Calculated properties

crystal  space group  theory  result  observed
LaBiAl₂O₆  R3  HSE06  computed minimum direct band gap 4.74 eV; computed electronic band gap E_g with SOC included 4.02 eV  -
Sr2CaSi3P6  I-42d  HSE06  computed minimum direct band gap 1.94 eV  -
In₃SnPSe₃  P3m1  HSE06  computed minimum direct band gap 0.89 eV  -
TaSe₂Br₂  C2/m  HSE06+D3  computed minimum direct band gap 1.35 eV; calculated density 6.90 g/cm³; energy relative to competing phases 35 meV atom⁻¹  -
CdCl2-type CdBr2  R-3m  HSE06  computed minimum direct band gap 4.21 eV  optical gap = 4.96 eV (lowest exciton absorption band)
SrGeF₄  P4/nmm  HSE06  computed minimum direct band gap 5.32 eV  -
YAgSe2  P212121  HSE06  computed minimum direct band gap 2.05 eV  -
CuNiF₆  R-3  r²SCAN+U  computed minimum direct band gap 1.65 eV  -
NbO₂(ClO₂)  Cc  r²SCAN+rVV10  computed minimum direct band gap 2.80 eV  -
BaAl2Te4  I422  HSE06  computed minimum direct band gap 2.46 eV  -
RbPN₂  I-42d  HSE06  computed minimum direct band gap 4.62 eV  -
CuAuS  Cmme  HSE06  computed minimum direct band gap 1.10 eV  -